Q: What does B3LYP give for Hg3AsS4Br (P63mc) (remark: it relaxed far from the starting structure)?
A: The cell parameter a is 7.640 angstrom and the c-axis length is 11.071 angstrom.
When it is measured, a = 7.437, c = 9.347 Å (single crystal, 293 K, single-crystal X-ray diffraction).

Q: What does AM05 give for rock-salt sodium iodide?
A: The cell parameter a is 6.513 angstrom.
In the lab, it shows a = 6.47 Å (298 K).

Task: estimate the r²SCAN result for half-Heusler TiPtSn (F4̄3m, No. 216).
Answer: formation enthalpy -0.95 eV atom⁻¹

Task: estimate the HLE17 result for chromic chloride (CrCl₃) (C2/m, No. 12) (on the r2SCAN+U+rVV10 structure).
Answer: calculated VBM–CBM gap 2.12 eV
In the lab, it shows an optical gap of 3.1 eV (monoclinic layered, optical transmission).